When RhSn2 intermetallic (space group Fm-3m, cubic) is calculated with PBEsol (remark: without LO-TO splitting), the ω_max(Γ) is 163 1/cm. Measurements on SnS2 (P-3m1) find a highest zone-centre phonon of 339 cm⁻¹ (single crystal, room-temperature far-infrared reflectivity). We ran PET-MAD-S 1.6+D3(BJ) (machine-learned potential) on the tin sulfide SnS2 (space group R-3m, rhombohedral) (remark: without LO-TO splitting) and found that its ω_max(Γ) is 370 1/cm. When HfPd6Cd intermetallic (space group P4/mmm, tetragonal) (at the lattice parameters of HfPd6In) is calculated with PBEsol (remark: without LO-TO splitting), the ω_max(Γ) is 203 1/cm. We ran PET-OMAD-S (machine-learned potential) on Na2Ag2Al (space group Immm) (remark: without LO-TO splitting) and found that its ω_max(Γ) is 296 1/cm. We ran MACE-MPA-0 (machine-learned potential) on Ru2AlSi2 (space group P-3m1) (on the lattice of Co2AlSi2) (remark: without LO-TO splitting) and found that its ω_max(Γ) is 571 1/cm. We ran SevenNet-l3i5 (machine-learned potential) on the gadolinium iron silicide GdFe2Si2 (space group I4/mmm, tetragonal) (at the lattice parameters of LaFe2Si2) (remark: without LO-TO splitting) and found that its ω_max(Γ) is 374 1/cm. When Ba3HfZrTiO9 (space group P3m1, trigonal) (ε_biax = +2% in the (0001) plane) is calculated with PBEsol (remark: without LO-TO splitting), the ω_max(Γ) is 754 1/cm. We ran HSE06 on ThTeF2 (space group Pmmn) (-2.4% uniaxial strain along [001], other dimensions held) (remark: without LO-TO splitting) and found that its ω_max(Γ) is 391 1/cm. We ran PBEsol on the sodium silver gold sulfide Na2AgAuS2 (space group P-6m2, hexagonal) (remark: without LO-TO splitting) and found that its ω_max(Γ) is 229 1/cm. We ran LDA on Ru2GaAl intermetallic (space group P4/mmm, tetragonal) (remark: without LO-TO splitting) and found that its ω_max(Γ) is 333 1/cm. When the manganese gallium germanide Mn2Ga2Ge (space group P-3m1, trigonal) is calculated with PBEsol (remark: without LO-TO splitting), the ω_max(Γ) is 295 1/cm. We ran r²SCAN+D3(BJ) on Hf2ZrS4Se2 (space group P3m1, trigonal) (remark: without LO-TO splitting) and found that its ω_max(Γ) is 336 1/cm. When WMo2Cr intermetallic (space group F-43m, cubic) ((001)-plane biaxial strain: -2.25%, cell clamped out of plane) is calculated with PBEsol (remark: without LO-TO splitting), the ω_max(Γ) is 285 1/cm. When BaCaOSe (space group P6_3mc, hexagonal) is calculated with PBEsol (remark: without LO-TO splitting), the ω_max(Γ) is 539 1/cm. When the potassium tin hydride KSnH (space group P2_1/m, monoclinic) is calculated with PBEsol (remark: without LO-TO splitting), the ω_max(Γ) is 1462 1/cm. We ran r2SCAN on the scandium aluminum gallium silicide Sc6AlGaSi4 (space group C2/m, monoclinic) (ε_biax = -1.6% in the (001) plane) (remark: without LO-TO splitting) and found that its ω_max(Γ) is 408 1/cm. As measured, unstrained HgS (P3121) has a highest zone-centre phonon of 342 cm⁻¹ (Raman and infrared spectroscopy). When alpha-HgS (ε_biax = +0.8% in the (11-20) plane) is calculated with PBEsol+D3 (remark: without LO-TO splitting), the ω_max(Γ) is 314 1/cm. We ran PET-MAD-S 1.6 (machine-learned potential) on Ti4Si3Pd (space group P4/mmm, tetragonal) (remark: without LO-TO splitting) and found that its ω_max(Γ) is 356 1/cm. We ran PET-OMat-S (machine-learned potential) on HfCo3 intermetallic (space group Pm-3m, cubic) (remark: without LO-TO splitting) and found that its ω_max(Γ) is 235 1/cm. When Pd7In intermetallic (space group I4/mmm, tetragonal) (ε = +3% along [100], all other strain components zero) is calculated with PBEsol (remark: without LO-TO splitting), the ω_max(Γ) is 204 1/cm. We ran HSE06 on CuAlSnSe4 (space group I-4) (+1% biaxial strain in the (001) plane) (remark: without LO-TO splitting) and found that its ω_max(Γ) is 348 1/cm. When the sodium rubidium bismuth selenide NaRbBi2Se4 (space group C2, monoclinic) is calculated with PBEsol (remark: without LO-TO splitting), the ω_max(Γ) is 169 1/cm. When HfMo intermetallic (space group Fd-3m, cubic) is calculated with HISS (remark: without LO-TO splitting), the ω_max(Γ) is 192 1/cm. When ScNiAs (space group F-43m) is calculated with PBEsol (remark: without LO-TO splitting), the ω_max(Γ) is 270 1/cm. We ran MACE-MPA-0 (machine-learned potential) on rhombohedral Ni3C ((0001)-plane biaxial strain: +2.4%, cell clamped out of plane) (remark: without LO-TO splitting) and found that its ω_max(Γ) is 570 1/cm. We ran HSE06 on the zirconium vanadium antimonide ZrVSb (space group I4/mmm, tetragonal) (remark: without LO-TO splitting) and found that its ω_max(Γ) is 295 1/cm. We ran PET-OMAD-S (machine-learned potential) on AgCuHgSiSe4 (space group I-4, tetragonal) (remark: without LO-TO splitting) and found that its ω_max(Γ) is 395 1/cm. We ran PBEsol on the potassium lithium telluride KLiTe (space group P6_3/mmc, hexagonal) (remark: without LO-TO splitting) and found that its ω_max(Γ) is 340 1/cm. When BaHgAsH (space group P4/nmm, tetragonal) ((001)-plane biaxial strain: -1.5%, cell clamped out of plane) is calculated with HSE06 (remark: doubtful: it relaxed to a cell whose proportions differ from the given one's by over 8%; without LO-TO splitting), the ω_max(Γ) is 791 1/cm. We ran HISS on the sodium calcium lanthanum bromide NaCaLaBr6 (space group P3, trigonal) (remark: without LO-TO splitting) and found that its ω_max(Γ) is 151 1/cm. When the zirconium rhodium arsenide ZrRhAs (space group F-43m, cubic) is calculated with PBEsol (remark: without LO-TO splitting), the ω_max(Γ) is 227 1/cm. When SrSc2O4 (space group Pnma) is calculated with MACE-MPA-0 (machine-learned potential) (remark: without LO-TO splitting), the ω_max(Γ) is 624 1/cm.